DFT results

## trirutile-type Ta2MgO6
r²SCAN results
cell volume per atom: 11.4 Å³ per atom
observed: volume 11.38 Å³/atom (diffraction)

## Ir4Ca3Si4 [#217]
r²SCAN results
cell volume per atom: 18.6 Å³ per atom
observed: volume 18.55 Å³/atom (diffraction)

## Pd3PtS4 [P42/m]
r²SCAN results
cell volume per atom: 17.3 Å³ per atom

## InAgZr [#216]
r²SCAN results
cell volume per atom: 22.6 Å³ per atom